Relaxed structures from a DFT study of H on O's site in ZrO2 (P21/c); threefold O site

They can include metastable forms, forms that only their symmetry keeps from distorting, and reference structures, such as a clean host or a free molecule. Many lattices were held, and may come from another functional.

A supercell with the defect (1 H, 47 O and 24 Zr atoms, charge -1), relaxed in r2SCAN:
72
Lattice="6.0116 -5.229 -5.2649 6.0116 5.229 -5.2649 9.4467 0 5.2437" pbc="T T T"
Zr 12.902 0.205 -9.017
O 11.377 1.346 -8.046
O 11.865 -1.389 -7.817
H 13.815 1.036 -7.226
O 8.57 0.92 -7.089
Zr 10.376 -0.18 -6.771
Zr 15.456 -0.236 -6.786
Zr 7.374 -2.824 -6.368
Zr 7.355 2.385 -6.368
Zr 12.453 2.306 -6.329
O 9.096 -1.726 -6.081
O 14.218 -1.717 -6.087
O 9.042 3.537 -6.036
O 16.074 1.264 -5.398
O 10.733 1.313 -5.291
O 6.266 -1.261 -5.161
O 11.427 -1.336 -5.156
O 16.572 -1.273 -5.164
O 6.24 3.98 -5.157
O 8.103 -3.502 -4.462
O 13.257 1.746 -4.464
O 8.041 1.793 -4.41
Zr 9.824 -2.385 -4.179
Zr 14.99 -2.393 -4.175
Zr 14.984 2.834 -4.192
Zr 9.822 2.845 -4.145
Zr 12.051 0.213 -3.802
Zr 6.906 0.214 -3.734
Zr 17.263 0.224 -3.735
O 8.636 -0.866 -3.455
O 13.806 -0.877 -3.483
O 18.977 -0.877 -3.466
O 8.617 4.417 -3.371
O 10.49 -3.887 -2.755
O 5.326 1.33 -2.752
O 15.661 1.34 -2.772
O 10.486 1.35 -2.728
O 5.797 -1.35 -2.53
O 10.979 -1.346 -2.54
O 16.142 -1.342 -2.541
O 10.968 3.888 -2.514
O 12.84 0.886 -1.863
O 12.822 -4.348 -1.837
O 2.525 0.885 -1.828
O 7.662 0.854 -1.809
Zr 14.556 -0.213 -1.569
Zr 4.257 -0.234 -1.53
Zr 9.394 -0.244 -1.538
Zr 11.639 -2.828 -1.124
Zr 6.483 2.379 -1.114
Zr 11.644 2.366 -1.121
O 8.252 -1.79 -0.844
O 13.371 -1.725 -0.841
O 13.364 3.491 -0.835
O 15.21 -3.949 -0.149
O 4.905 1.258 -0.119
O 10.062 1.262 -0.124
O 15.208 1.269 -0.149
O 5.399 -1.265 0.108
O 10.567 -1.271 0.1
O 12.409 -3.493 0.781
O 7.255 1.726 0.799
O 12.397 1.722 0.788
Zr 14.148 -2.378 1.077
Zr 14.122 2.831 1.082
Zr 6.056 0.224 1.507
Zr 11.205 0.213 1.518
O 7.774 -0.885 1.805
O 12.91 -0.901 1.809
O 9.633 1.348 2.499
O 10.11 -1.346 2.73
Zr 8.54 -0.215 3.713

A supercell with the defect (1 H, 95 O and 48 Zr atoms, charge -1), relaxed in r2SCAN:
144
Lattice="-4.2939 10.4579 -5.2507 -4.2939 -10.4579 -5.2507 -6.8705 0 10.5227" pbc="T T T"
Zr -7.706 0.195 -9.001
O -9.214 1.343 -8.016
O -8.745 -1.386 -7.789
H -6.817 0.98 -7.186
O -6.922 -4.366 -7.064
Zr -10.244 -0.185 -6.749
Zr -8.123 -2.855 -6.348
Zr -8.152 2.317 -6.307
O -6.396 -1.724 -6.067
O -6.344 3.428 -6.097
O -4.541 -9.194 -5.376
O -4.538 -3.966 -5.364
O -4.549 1.254 -5.371
O -4.531 6.492 -5.368
O -9.862 1.304 -5.275
O -9.17 -1.333 -5.134
O -7.354 -3.502 -4.431
O -7.36 1.754 -4.434
O -7.374 6.982 -4.42
Zr -5.631 2.835 -4.164
Zr -5.609 -7.609 -4.141
Zr -10.776 -2.38 -4.15
Zr -5.639 -2.397 -4.145
Zr -5.635 8.052 -4.144
Zr -8.556 0.214 -3.766
Zr -8.549 -5.016 -3.714
Zr -3.403 -5.022 -3.713
Zr -3.392 0.22 -3.725
Zr -8.55 5.445 -3.725
Zr -3.393 5.444 -3.728
O -6.827 -6.105 -3.435
O -11.979 -0.871 -3.416
O -6.808 -0.872 -3.449
O -6.816 4.36 -3.446
O -10.123 -3.884 -2.726
O -4.971 -3.877 -2.733
O -10.127 1.347 -2.696
O -4.961 1.347 -2.74
O -4.974 6.556 -2.738
O -4.505 -6.574 -2.52
O -9.64 -1.344 -2.503
O -4.481 -1.342 -2.51
O -9.632 3.886 -2.496
O -4.48 3.882 -2.511
O -7.796 -4.353 -1.796
O -2.656 -4.38 -1.787
O -12.951 0.865 -1.782
O -7.781 0.883 -1.817
O -2.641 0.863 -1.806
O -7.79 6.095 -1.797
Zr -6.053 -5.456 -1.516
Zr -11.208 -0.212 -1.513
Zr -6.063 -0.21 -1.524
Zr -6.061 5 -1.519
Zr -8.974 -2.83 -1.095
Zr -3.826 -2.831 -1.099
Zr -8.972 2.387 -1.094
Zr -3.817 2.396 -1.095
Zr -8.943 7.638 -1.089
O -7.253 -6.949 -0.795
O -2.078 -1.76 -0.831
O -12.407 -1.729 -0.779
O -7.241 -1.736 -0.81
O -7.237 3.478 -0.808
O -2.076 3.484 -0.822
O -7.214 8.721 -0.809
O -5.402 -3.954 -0.109
O -10.56 -3.941 -0.098
O -10.548 1.27 -0.086
O -5.387 1.268 -0.108
O -10.544 6.505 -0.101
O -5.399 6.471 -0.102
O -10.078 -6.479 0.125
O -4.91 -6.485 0.115
O -10.074 -1.263 0.136
O -4.907 -1.267 0.121
O -4.907 3.946 0.12
O -10.064 3.962 0.128
O -13.38 -3.469 0.847
O -8.226 -3.471 0.835
O -13.373 1.734 0.841
O -8.215 1.738 0.831
O -3.055 1.749 0.818
O -8.221 6.977 0.832
O -8.266 -8.676 0.857
Zr -6.482 -7.619 1.126
Zr -11.648 -2.39 1.121
Zr -6.479 -2.391 1.111
Zr -11.645 2.831 1.117
Zr -6.477 2.828 1.114
Zr -9.401 -5.006 1.536
Zr -9.399 0.226 1.542
Zr -4.213 0.221 1.546
Zr -9.402 5.448 1.533
O -7.674 -6.07 1.831
O -7.67 -0.87 1.82
O -2.484 -0.864 1.802
O -12.819 4.366 1.817
O -7.666 4.359 1.815
O -12.837 -0.834 1.88
O -10.976 -3.877 2.529
O -5.823 -3.878 2.522
O -10.985 1.345 2.536
O -5.819 1.338 2.522
O -10.976 6.573 2.525
O -5.334 -1.342 2.75
O -10.488 3.882 2.748
O -10.492 -6.577 2.751
O -10.502 -1.346 2.765
O -5.345 3.878 2.751
O -10.499 9.107 2.754
O -3.46 0.901 3.441
O -8.658 -4.364 3.476
O -8.658 0.862 3.465
O -8.65 6.1 3.464
Zr -12.064 -5.45 3.742
Zr -6.913 -5.443 3.743
Zr -6.911 -0.219 3.739
Zr -6.912 5.013 3.738
Zr -12.034 -0.247 3.758
Zr -12.082 4.985 3.75
Zr -9.833 -8.065 4.166
Zr -9.827 -2.846 4.18
Zr -9.839 2.401 4.163
Zr -4.66 2.384 4.161
Zr -9.836 7.619 4.162
O -8.093 -6.981 4.445
O -8.098 -1.75 4.445
O -8.099 3.479 4.436
O -6.267 1.271 5.144
O -10.907 -6.5 5.377
O -10.92 -1.275 5.383
O -5.77 -1.263 5.376
O -10.904 3.958 5.385
O -10.923 9.193 5.373
O -9.087 -3.48 6.103
O -9.09 1.751 6.09
Zr -7.341 -2.4 6.367
Zr -7.343 2.834 6.36
Zr -5.108 0.226 6.788
O -8.525 -0.865 7.066
O -8.52 4.364 7.065
O -6.689 1.345 7.776
Zr -7.778 -0.221 8.991

A supercell with the defect (1 H, 47 O and 24 Zr atoms, charge -1), relaxed in HSE06:
72
Lattice="6.0068 -5.2037 -5.2576 6.0068 5.2037 -5.2576 9.4308 0 5.2269" pbc="T T T"
Zr 12.888 0.202 -9
O 11.361 1.337 -8.049
O 11.847 -1.39 -7.812
H 13.813 1.063 -7.243
O 8.572 0.933 -7.094
Zr 10.381 -0.172 -6.762
Zr 15.441 -0.241 -6.778
Zr 7.375 -2.809 -6.356
Zr 7.351 2.373 -6.356
Zr 12.436 2.279 -6.321
O 9.076 -1.701 -6.052
O 14.2 -1.699 -6.07
O 9.015 3.542 -6.007
O 16.06 1.257 -5.403
O 10.714 1.318 -5.284
O 6.247 -1.258 -5.151
O 16.546 -1.27 -5.159
O 11.402 -1.34 -5.146
O 6.223 3.961 -5.147
O 8.106 -3.51 -4.475
O 13.252 1.726 -4.471
O 8.037 1.769 -4.418
Zr 9.805 -2.375 -4.178
Zr 14.971 -2.385 -4.179
Zr 14.962 2.82 -4.196
Zr 9.802 2.829 -4.14
Zr 12.042 0.211 -3.815
Zr 6.897 0.21 -3.727
Zr 17.248 0.22 -3.729
O 13.778 -0.895 -3.469
O 18.941 -0.894 -3.451
O 8.613 -0.88 -3.438
O 8.594 4.384 -3.348
O 10.483 -3.877 -2.759
O 5.326 1.318 -2.754
O 15.649 1.331 -2.781
O 10.482 1.339 -2.732
O 5.775 -1.344 -2.529
O 10.953 -1.343 -2.538
O 16.111 -1.336 -2.543
O 10.944 3.869 -2.509
O 12.817 -4.308 -1.862
O 12.834 0.897 -1.889
O 2.537 0.901 -1.847
O 7.66 0.865 -1.826
Zr 14.531 -0.212 -1.581
Zr 4.249 -0.238 -1.531
Zr 9.378 -0.246 -1.543
Zr 11.623 -2.815 -1.128
Zr 11.633 2.348 -1.126
Zr 6.476 2.368 -1.115
O 8.236 -1.77 -0.833
O 13.337 -1.697 -0.831
O 13.334 3.492 -0.827
O 15.2 -3.927 -0.165
O 15.194 1.263 -0.164
O 4.911 1.251 -0.128
O 10.056 1.254 -0.132
O 5.371 -1.26 0.115
O 10.544 -1.269 0.098
O 12.399 -3.497 0.75
O 7.255 1.7 0.774
O 12.394 1.689 0.756
Zr 14.121 -2.368 1.06
Zr 14.098 2.816 1.068
Zr 6.048 0.222 1.499
Zr 11.191 0.211 1.511
O 7.755 -0.892 1.808
O 12.876 -0.921 1.817
O 9.628 1.338 2.483
O 10.085 -1.338 2.722
Zr 8.522 -0.214 3.698

A supercell with the defect (1 H, 47 O and 24 Zr atoms, charge -1), relaxed in PBEsol:
72
Lattice="5.9911 -5.2155 -5.237 5.9911 5.2155 -5.237 9.3928 0 5.191" pbc="T T T"
Zr 12.849 0.208 -8.978
O 11.335 1.343 -7.989
O 11.826 -1.374 -7.781
H 13.718 0.973 -7.161
O 8.534 0.898 -7.041
Zr 15.402 -0.246 -6.769
Zr 10.319 -0.196 -6.745
Zr 7.332 -2.827 -6.33
Zr 12.385 2.319 -6.3
Zr 7.322 2.373 -6.334
O 9.067 -1.741 -6.071
O 14.154 -1.711 -6.074
O 9.029 3.502 -6.035
O 15.998 1.254 -5.375
O 10.693 1.285 -5.267
O 16.507 -1.273 -5.162
O 6.254 -1.256 -5.143
O 11.395 -1.321 -5.148
O 6.225 3.967 -5.14
O 13.194 1.737 -4.458
O 8.056 -3.47 -4.416
O 8.009 1.803 -4.386
Zr 9.791 -2.374 -4.169
Zr 14.927 -2.38 -4.169
Zr 14.922 2.828 -4.193
Zr 9.796 2.847 -4.148
Zr 11.988 0.215 -3.776
Zr 6.876 0.226 -3.72
Zr 17.175 0.23 -3.739
O 13.751 -0.862 -3.489
O 18.9 -0.856 -3.491
O 8.607 -0.849 -3.461
O 8.587 4.414 -3.38
O 15.581 1.337 -2.769
O 10.426 -3.872 -2.741
O 5.298 1.335 -2.73
O 10.433 1.347 -2.722
O 10.938 -1.346 -2.551
O 16.079 -1.341 -2.558
O 5.786 -1.343 -2.526
O 10.932 3.871 -2.528
O 12.775 0.868 -1.854
O 12.751 -4.357 -1.828
O 7.628 0.845 -1.801
O 2.497 0.86 -1.796
Zr 14.496 -0.222 -1.579
Zr 9.354 -0.251 -1.547
Zr 4.243 -0.23 -1.533
Zr 11.578 -2.829 -1.129
Zr 6.448 2.368 -1.111
Zr 11.581 2.354 -1.128
O 8.209 -1.805 -0.874
O 13.318 -1.742 -0.871
O 13.305 3.464 -0.862
O 15.123 -3.947 -0.16
O 15.126 1.263 -0.162
O 4.862 1.26 -0.114
O 10.003 1.257 -0.135
O 5.404 -1.253 0.071
O 10.521 -1.269 0.069
O 12.341 -3.467 0.775
O 7.214 1.731 0.791
O 12.323 1.736 0.783
Zr 14.086 -2.366 1.047
Zr 14.055 2.827 1.049
Zr 6.014 0.23 1.492
Zr 11.137 0.216 1.49
O 7.728 -0.884 1.77
O 12.853 -0.877 1.757
O 9.569 1.346 2.476
O 10.063 -1.347 2.683
Zr 8.494 -0.226 3.668
